According to DFT-r2SCAN, Cs3KAuI2Cl (Pm) (keeping the Cs3RbAuI2Cl lattice) has a lowest Γ-point phonon frequency excluding acoustic modes (imaginary reported as negative) of 22.80 cm-1, a mean high-frequency relative permittivity of 2.763 and a direction-averaged n(0) of 1.662.
According to DFT-PBEsol, SrBeSbH (P3m1) has a calculated E_gap of 1.4 eV.
According to DFT-r2SCAN, Zr3Al (Pmmn) has a volume per atom of 21 Å³ per atom. In experiments on Zr3Al (Pm-3m), the volume is 21.18 Å³/atom (diffraction).
According to DFT-r2SCAN, LiSrAs (P-6m2) (keeping the LiSrP lattice) has a mean nearest-neighbor separation of 2.735 Å and a ⟨dNN⟩ (As site, 3-fold coordination) of 2.472 Å.